Computed values

compound & symmetry & system & functional & remark & result & experiment \\
\hline
Sn$_2$Ge$_5$Si & Pm & neutral vacancy on the Ge sublattice (VGe) (site 5 of 5), 32-atom supercell & DFT-r2SCAN & - & density of states within about 0.4 eV of the Fermi energy 0.190 states/eV per atom & - \\
Rh$_4$CuZnGa$_2$ & P4/mmm & neutral Rh-on-Zn antisite (RhZn), supercell size: 32 atoms, reference: pure elements & DFT-HSE06 & doubtful: it includes the strain energy of another functional's geometry & E$_{form}$ 1.9 eV & - \\
VIrCoGa & F-43m & - & AM05 & - & density of states within about 0.4 eV of the Fermi energy 0.672 states/eV per atom; spin polarization near the Fermi level 62.03 %; largest on-site spin moment 1.321 μB & - \\
BaNCOI & Pnma & (001) surface, 11.8 Å film & HSE12s & - & calculated band gap 5.0 eV & - \\
K$_3$YB$_2$O$_6$ & Pnnm & O-site Cl (ClO) (site 2 of 2), 1 out of 24 & TASK & - & M$_{tot}$ per cell 1 μB; largest on-site spin moment 0.021 μB & - \\
ZrTi$_3$NbN$_5$ & R3m & neutral Nb-on-Zr antisite (NbZr), 40-atom supercell & DFT-PBEsol & doubtful: the cell isn't fully relaxed & density of states within about 0.4 eV of the Fermi energy 0.411 states/eV per atom & - \\
Cs$_2$CaMnF$_6$ & Fm-3m & neutral Ca-on-Cs antisite (CaCs), supercell size: 30 atoms, reference: pure elements & DFT-HSE06 & doubtful: it includes the strain energy of another functional's geometry & E$_{form}$ 1.3 eV & - \\
AgCu$_7$ & - & film, in (100) orientation,, thickness ≈ 7 Å & mBEEF & - & density of states within about 0.2 eV of the Fermi energy 0.314 states/eV per atom & - \\
AuSn$_4$ & I4$_1$/a & - & MACE-MPA-0 (machine-learned potential) & - & formation energy per atom -0.1 eV per atom & AuSn4 (Aea2): formation enthalpy -39.5 kJ/mol, or -0.0819 eV per atom (by solution calorimetry) \\
La$_6$SiGe$_2$Se$_3$ & C2/m & neutral Si-on-Ge antisite (SiGe), supercell size: 36 atoms, reference: pure elements & DFT-PBEsol & - & E$_{form}$ 0.4 eV & - \\
AgAuPdSn & P3m1 & (11-20) surface, 9.2 Å film & HSE03 & doubtful: it includes the strain energy of another functional's geometry & surface energy 0.6 J m-2 & - \\
Ta$_2$Ru$_3$IrAl$_2$ & P4mm & neutral Ta-on-Al antisite (TaAl) (next to 8 Ru), 32-atom supercell & DFT-r2SCAN & - & density of states within about 0.4 eV of the Fermi energy 0.583 states/eV per atom & - \\
InGa$_3$P$_2$As$_2$ & P3m1 & neutral P-on-As antisite (PAs) (next to 4 Ga), supercell size: 32 atoms, reference: pure elements & DFT-HSE06 & doubtful: it includes the strain energy of another functional's geometry & E$_{form}$ 0.0 eV & - \\
Y2RhNiAl & Imm2 & - & PET-OMat-S (machine-learned potential) & - & K$_0$ 96 GPa & - \\
La6Ga2NO & Fm-3m & - & DFT-r2SCAN & - & density of states within about 0.4 eV of the Fermi energy 0.535 states/eV per atom & - \\
CsK2CdF5 & Immm & (010) surface, 9.6 Å film & vdW-DF3-opt2 & doubtful: it includes the strain energy of another functional's geometry & surface energy 0.6 J m-2 & - \\
(100) AuAl surface & Pnma & film thickness 9.3 Å & r²SCAN+SOC & - & surface energy 1.2 J m-2 & - \\
(100) RbLiWO$_4$ surface & I-4 & film thickness 5.8 Å & r²SCAN+D3(BJ) & - & IP 7.0 eV & - \\
Sr2NH & R-3m & (11-20) surface, 13.2 Å film & HISS & - & calculated smallest direct gap 1.801 eV & - \\
Rh$_5$Ni$_4$ & I4/mmm & - & DFT-PBEsol & - & elastic constant C$_{13}$ 197.6 GPa; elastic constant C$_{33}$ 339.3 GPa; elastic constant C$_{44}$ 159.5 GPa; largest on-site spin moment 0.468 μB; VRH Poisson's ratio 0.297; longitudinal sound speed in the polycrystalline material 6.025 km s⁻¹ & - \\
(110) Sc$_3$Rh surface & Pnma & film thickness 7.8 Å & r²SCAN+D3(BJ) & - & surface energy 1.7 J m-2 & - \\
MgZn$_5$O$_6$ & P-4m2 & Zn-site Ni (NiZn) (site 1 of 3), 1 out of 20 & DD-RSH-CAM & - & calculated largest gap near E$_F$ 4.131 eV; calculated gap between the highest occupied and lowest unoccupied levels 4.131 eV; M$_{tot}$ per cell 2 μB; largest on-site spin moment 1.839 μB & - \\
Mg$_3$ZrPd$_4$ & P4/mmm & neutral Pd-on-Mg antisite (PdMg) (8-fold site), supercell size: 32 atoms, reference: pure elements & BEEF-vdW & - & E$_{form}$ 0.9 eV & - \\
Co5Al6 & C2/m & Ga substituting for Al (12-fold site), 1 in 18 & DFT-r2SCAN & - & a 6.853 Å; cell parameter along the b axis 11.99 Å; lattice parameter c 4.000 Å; average distance from the dopant site to its 12 nearest neighbors 2.632 Å; change in cell volume per atom 0.007 % & - \\
Sc$_3$Zr$_5$N$_8$ & R-3m & N-site O (ON) (next to 3 Sc and 3 Zr), 1 out of 16 & DFT-r2SCAN & - & substitution energy E$_{sub}$ -1.8 eV & - \\
(110) TiVCrMn surface & F-43m & film thickness 6.2 Å & DFT-PBEsol & doubtful & magnetic moment 0.4 μ_B/atom & - \\
Sc$_5$NO$_5$ & C2/m & - & SevenNet-0 (machine-learned potential) & - & K$_0$ 145 GPa & - \\
SiP & P-3m1 & - & r²SCAN+rVV10 & - & calculated largest gap near E$_F$ 0.581 eV; calculated gap between the highest occupied and lowest unoccupied levels 0.581 eV & SiP (Cmc21): band gap 1.71 eV \\
RbCl3 & P-1 & (100) surface, 22.0 Å film & DFT-HSE06 & doubtful: the cell may not be fully relaxed & surface energy 0.1 J m-2 & - \\
ramsdellite TiO$_2$ & - & Ti-site Mn (MnTi), 1 out of 16 & DFT-r2SCAN & - & M$_{tot}$ per cell 3 μB; largest on-site spin moment 2.628 μB & - \\
(100) Rh$_2$Sb surface & Pnma & film thickness 8.5 Å & DFT-HSE06 & - & calculated band gap 0.0 eV & - \\
Ca$_2$RuIrSn$_4$ & Amm2 & - & DFT-r2SCAN & - & density of states within about 0.4 eV of the Fermi energy 0.433 states/eV per atom & - \\